First-principles data

When a sheet of ZrTiS6 (+1.5% biaxial strain in its plane) is calculated with LAK, the computed min. direct gap is 1.175 eV.

When spinel Cr₃O₄ (space group Fd-3m) (under 8 GPa pressure) is calculated with PBE, the DOS within ~0.4 eV of E_F is 0.350 states/eV per atom, the degree of spin polarisation around E_F is -95.73 % and the maximum local spin moment is 3.159 μB.

We ran PBEsol+D3(BJ) on LiGa₃ (space group Pm-3m) (constrained to the LiAl₃ lattice) and found that its lowest Γ-point phonon frequency excluding acoustic modes (imaginary reported as negative) is 104.7 cm^-1.

We ran PBEsol on WMo₂C₃ (space group P-6m2) (under 3 GPa pressure) (remark: without LO-TO splitting) and found that its highest optical phonon frequency at Γ is 733 cm^-1.

We ran GFN1-xTB (tight binding) on In₄PAs₃ (space group I-42m) and found that its mean atomic volume is 27.7 Å^3/atom.

When B₆N₅As (space group R32) is calculated with GFN1-xTB (tight binding), the electron effective mass is 1.01 m_0.

We ran MACE-MPA-0 (machine-learned potential) on hcp Cu (+3% [11-20] uniaxial strain, lateral dimensions fixed) and found that its lowest Γ-point phonon frequency excluding acoustic modes (imaginary reported as negative) is 98.86 cm^-1.

When Ta3Al5 (space group Pmmm) is calculated with PBE, the DOS within ~0.2 eV of E_F is 0.500 states/eV per atom.

We ran PBE0@PBE on perovskite-type RbNbO₃ (space group Amm2) and found that its computed band gap is 4.70 eV.

We ran r2SCAN on B32 LiIn and found that its mean atomic volume is 19.8 Å^3/atom. In the lab, it shows a volume of 19.53 Å³/atom (diffraction).

When Al4AsPSb2 (space group Pm) (at 1.5 GPa) is calculated with HSE06@PBE, the computed min. direct gap is 1.345 eV.

When HfO₂ (space group P4₂/nmc) (biaxially strained by +4.5% in the (001) plane) is calculated with PET-MAD-S 1.6 (machine-learned potential), the ΔE vs. the undeformed cell is 79.82 meV per atom and the average in-plane stress (tensile positive) is 23.88 GPa.

When In₃Sn (space group Cmmm) is calculated with PBE, the mean atomic volume is 27.6 Å^3/atom.

When Ga2PAs (space group Pmn21) (+1% biaxial strain in the (001) plane) is calculated with HSE06@PBE, the computed min. direct gap is 1.834 eV. In experiments on GaP0.5As0.5 (alloy, F-43m), the smallest direct gap is 2.04 eV (polycrystal, 1e+17 carriers per cm³, 300 K, electroreflectance).

We ran LDA on MgZn4O5 (space group Cm) (-3.6% biaxial strain in the (100) plane) (remark: doubtful: the differences between the cells may be largely numerical noise or rounding) and found that its m_h* (harmonic average over directions) is 0.536 m_0.

We ran PET-OMat-S (machine-learned potential) on CoNiCuAl₃ (space group Amm2) and found that its formation energy from the elements is -0.49 eV/atom.

We ran HSEsol on a sheet of Sn2Pt2S4Te3Se (+3% uniaxial strain along a shortest lattice vector) (remark: doubtful: the step to a band edge, which was taken from another method's bands, may not hold here) and found that its work function Φ is 5.03 eV.

When a two-dimensional crystal of GaSe is calculated with PBEsol+D3, the mean 2D Young's modulus is 71.93 N/m.

We ran LDA on KBe2BO3H2 (space group R32) and found that its computed band gap is 4.48 eV.

When CrPb2O5 (space group C2/m) (+1.6% uniaxial strain along [100]) is calculated with r2SCAN (remark: without LO-TO splitting), the highest optical phonon frequency at Γ is 906 cm^-1.

We ran r2SCAN on C54 TiGe₂ (space group Fddd) and found that its formation energy from the elements is -0.40 eV/atom.

We ran LDA on SrPd₂As₂ (space group I4/mmm) (under 4 GPa pressure) and found that its lowest Γ-point phonon frequency excluding acoustic modes (imaginary reported as negative) is 43.85 cm^-1.

When V₆SiAs (space group Pm-3) (-1% axial strain in the [001] direction) is calculated with r2SCAN, the mass density is 6.573 g/cm3, the mean nearest-neighbour distance is 2.378 Å, the minimum distance from Si to its nearest neighbors is 2.600 Å, the longest Si bond length in the first coordination shell is 2.621 Å and the mean ε_trans is 0.276 %.

We ran vdW-DF-C09 on MgZn₂O₃ (space group I-4m2) (biaxially strained by -1.2% in the (001) plane) and found that its lowest Γ-point phonon frequency excluding acoustic modes (imaginary reported as negative) is 131.3 cm^-1.

We ran LDA on FeCo₂NiB₄ (space group Pm) (under 16 GPa pressure) and found that its total magnetic moment per atom is 0.00 Bohr magnetons per atom.

We ran PBE+D3(BJ) on Sc₈Se₃Te (space group P3m1) and found that its formation energy from the elements is -0.94 eV/atom.

When infinite-layer CaCuO₂ is calculated with PBEsol, the unit-cell parameter a is 3.821 Å, the lattice constant c is 3.142 Å, the mass density is 4.909 g/cm3 and the mean nearest-neighbour distance is 2.051 Å. When it is measured, a = 3.853, c = 3.177 Å (powder).

When WS₂ (space group P6₃/mmc) ((0001)-plane biaxial strain: +2.4%, cell clamped out of plane) is calculated with HSE06, the computed band gap is 1.28 eV. In experiments on unstrained WS2 (P63/mmc), the band gap is 1.35 eV (indirect, bulk).

We ran PBEsol on CaPbPBr (space group Pmm2) and found that its lowest Γ-point phonon frequency excluding acoustic modes (imaginary reported as negative) is -27.70 cm^-1.

We ran MACE-MPA-0 (machine-learned potential) on HfMoCN (space group P3m1) (biaxially strained by -1.2% in the (0001) plane) and found that its mean atomic volume is 11.3 Å^3/atom.

When KAgO₂ (space group Cmcm) is calculated with PBEsol (remark: without LO-TO splitting), the highest optical phonon frequency at Γ is 591 cm^-1.

When SnAsGe₂ (space group Pmm2) (under 8 GPa pressure) is calculated with PBEsol, the unit-cell parameter a is 5.212 Å, the length of lattice vector b is 5.229 Å, the lattice constant c is 2.799 Å, the mass density is 7.377 g/cm3, the mean nearest-neighbour distance is 2.680 Å and the minimum distance from Ge to its nearest neighbors is 2.656 Å.